Crystal, Symmetry, System, Method, Remark, Result, experiment
cubic ordered InSb0.75As0.25, P-43m, "lead replacing indium (PbIn), substitution level 1/16", r²SCAN, doubtful, total spin moment m_s of the cell 0.250 μB; maximum site-projected spin moment 0.035 μB, -
orthorhombic ordered Sn0.125Si0.875(010) surface, Cmm2, "d_slab = 9.5 Å, hydrogen termination", GGA-PBEsol, -, electron affinity 3.89 eV, -
orthorhombic Ga2AlAs3(010) surface, Imm2, 6.1 Å slab, optB88-vdW, -, IP 5.35 eV, -
cubic perovskite strontium titanate, -, "neutral vacancy on the titanium sublattice (VTi), 40-atom host supercell", PBE+U, "doubtful: the moment doesn't fit the electron count, so bands are partly filled on this k-mesh", calculated largest energy gap near the Fermi level 2.067 eV; calculated highest occupied to lowest unoccupied eigenvalue gap 0.000 eV, "undoped SrTiO3 (Pm-3m): band gap = 3.2 eV (powder, photoelectrochemical photocurrent spectrum)"